Within HSE, Mg₂NCl [R-3m, no. 166] is found to have a calculated minimum direct band gap of 3.71 eV.
PbSb2O6-type SrSb₂O₆ was studied in HSE, where its calculated minimum direct band gap equals 5.06 eV.
Within HSE, Al₂SnO₄ [Ama2, no. 40] is found to have a calculated minimum direct band gap of 4.73 eV and a calculated band gap with SOC of 4.66 eV.
Ag₈Pt(BC₄N₄)₇(CN)₄ [P1, no. 1] was studied in HSE, where its calculated minimum direct band gap equals 0.06 eV.
ordered Ga₀.₂₅Al₀.₇₅P [P-43m, no. 215] was studied in r²SCAN, where its calculated minimum direct band gap equals 1.94 eV.
HgCd₂Se₂S [Cmc2₁, no. 36] was studied in HSE, where its calculated minimum direct band gap equals 1.20 eV and its calculated band gap with SOC equals 1.11 eV.
ordered MoSe₀.₅S₁.₅ [P3m1, no. 156] was studied in HSE06+D3, where its calculated minimum direct band gap equals 1.85 eV, its calculated band gap with SOC equals 1.13 eV, its ρ equals 5.92 g/cm^3 and its energy relative to competing phases equals 7 meV atom⁻¹. Experiment gives MoSe0.5S1.5 (alloy, P63/mmc) an optical gap of 1.79 eV (1 layer, photoluminescence).
Within HSE, InAsO3 [R3m] is found to have a calculated minimum direct band gap of 5.14 eV.
Within HSE, Cu₂ZnSiTe₂S₂ [Fmm2, no. 42] is found to have a calculated minimum direct band gap of 0.96 eV and a calculated band gap with SOC of 0.95 eV.
SrTbF5 [P21/c] was studied in HSE (remark: 4f levels left out), where its calculated minimum direct band gap equals 9.52 eV and its calculated band gap with SOC equals 9.51 eV.
Sc2CS [R-3m] was studied in HSE, where its calculated minimum direct band gap equals 1.09 eV.
Within HSE, CsAs3O8 [C2/c] is found to have a calculated minimum direct band gap of 4.69 eV.
Ag₂P₂O₇ [C2/m, no. 12] was studied in HSE, where its calculated minimum direct band gap equals 2.11 eV.
Within HSE06+D3, MoSeS [P6₃mc, no. 186] is found to have a calculated minimum direct band gap of 2.19 eV, a calculated band gap with SOC of 1.16 eV, a ρ of 6.43 g/cm^3 and an energy relative to competing phases of 15 meV atom⁻¹. Experiment gives MoSeS (P3m1) an optical gap of 1.78 eV (film, 1 layer, 0 K, photoluminescence of the neutral exciton).
Li₃SbS₄ [Pmn2₁, no. 31] was studied in HSE, where its calculated minimum direct band gap equals 3.42 eV and its calculated band gap with SOC equals 3.33 eV.
Within HSE, CaWO₄ [P2/c, no. 13] is found to have a calculated minimum direct band gap of 5.30 eV, a ρ of 6.16 g/cm^3 and an energy relative to competing phases of 26 meV atom⁻¹. Experimentally, CaWO4 (scheelite, I41/a) has a density of 6.062 g/cm³.
BaAg3F6 [Cmmm] was studied in HSE, where its calculated minimum direct band gap equals 1.25 eV and its calculated band gap with SOC equals 1.23 eV.
Within HSE, quartz-type GaPO₄ is found to have a calculated minimum direct band gap of 6.77 eV, a calculated band gap with SOC of 6.63 eV, a ρ of 3.42 g/cm^3 and an energy relative to competing phases of 8 meV atom⁻¹. In experiments on it, the band gap is 7.1 eV and the density is 3.567 g/cm³ (trigonal).
K₂PtAs₂ [Cmcm, no. 63] was studied in r²SCANh, where its calculated minimum direct band gap equals 1.07 eV, its calculated band gap with SOC equals 1.06 eV, its ρ equals 4.99 g/cm^3 and its energy relative to competing phases equals -13 meV atom⁻¹.
Within HSE, BiTiNbO₆ [P1, no. 1] is found to have a calculated minimum direct band gap of 3.77 eV and a calculated band gap with SOC of 3.40 eV.
CaLaGa3OS6 [P21] was studied in HSE, where its calculated minimum direct band gap equals 3.83 eV and its calculated band gap with SOC equals 3.79 eV.
GdV2O4 [Pnma] was studied in HSE, where its calculated minimum direct band gap equals 0.76 eV.
Within HSE, Cs₂TiO₃ [Cmcm, no. 63] is found to have a calculated minimum direct band gap of 5.12 eV, a calculated band gap with SOC of 5.01 eV, a ρ of 5.03 g/cm^3 and an energy relative to competing phases of 40 meV atom⁻¹.
Sc₂O₂S [P6₃/mmc, no. 194] was studied in HSE, where its calculated minimum direct band gap equals 3.76 eV, its ρ equals 3.80 g/cm^3 and its energy relative to competing phases equals -24 meV atom⁻¹.